BaSrAg2Au2Sn2Se8 in P2, -2% biaxial strain in the (001) plane by PBEsol => volume 26.9 Å³ per atom
Pb2NiF6 in P-3m1, trigonal by WC (remark: doubtful: it includes the strain energy of another functional's geometry) => formation energy -2.03 eV per atom
phosphorus in Immm, orthorhombic, under 4 GPa by HSEsol => calculated band gap 0.00 eV; vs observed: P (black phosphorus (orthorhombic), Cmce) at ambient pressure: band gap 0.33 eV (4.4 K, scanning tunneling spectroscopy)
Sr6TaO8 in Fm-3m, cubic, (001) biaxial strain, ε = -3% by revTPSS => density of states within about 0.4 eV of the Fermi level 0.310 states/eV per atom